Calculated properties

PET-OMat-S (machine-learned potential) gives NiVSi (F-43m, no. 216) (constrained to the TaNiSi lattice) a bulk modulus of 97 GPa.
PET-OMat-S (machine-learned potential) predicts that Pd2Co2SiGe (P3m1, no. 156) (remark: doubtful: it relaxed to a cell whose proportions differ from the given one's by over 8%) has a bulk modulus of 127 GPa.
SevenNet-l3i5 (machine-learned potential) gives NiCr3As4 (P-3m1, no. 164) a bulk modulus of 108 GPa.
rVV10 gives RuTiBa2O6 (P4/mmm, no. 123) a bulk modulus of 162 GPa.
vdW-DF-C09 gives PtTe2 (P-3m1) a bulk modulus of 61 GPa.
DFT-PBEsol gives HfZr3N4 (Pm-3m) (on the lattice of HfTi3N4) a bulk modulus of 528 GPa.
DFT-r2SCAN gives B2 RhSc (Pm-3m, no. 221) a bulk modulus of 150 GPa.
SevenNet-l3i5 (machine-learned potential) predicts that ordered Hf0.8Zr0.2S2 (C2/m, no. 12) has a bulk modulus of 103 GPa.
DFT-PBE predicts that Mg2Cd2Se3Te (P3m1) has a bulk modulus of 41 GPa.
SevenNet-l3i5 (machine-learned potential) gives Al5Ni2Rh5Ti2 (P4mm, no. 99) a bulk modulus of 191 GPa.
PET-OMat-S (machine-learned potential) predicts that Ru8Nb4TaTi3 (P4mm, no. 99) has a bulk modulus of 216 GPa.
DFT-PBE gives B2 ZnY a bulk modulus of 59 GPa. In the lab, it shows a bulk modulus of 64.2 GPa (single crystal, from single-crystal elastic constants).
MACE-MPA-0 (machine-learned potential) gives wurtzite ZnS (P63mc) a bulk modulus of 68 GPa. As measured, it has a bulk modulus of 76 GPa (single crystal).
DFT-PBE predicts that galena (lead sulphide) has a bulk modulus of 55 GPa. In the lab, it shows a bulk modulus of 52.88 GPa (galena, 298 K).
MACE-MPA-0 (machine-learned potential) predicts that TaMo2CN2 (Amm2) has a bulk modulus of 402 GPa.
DFT-PBEsol predicts that MnFeCoAl (F-43m) has a bulk modulus of 216 GPa.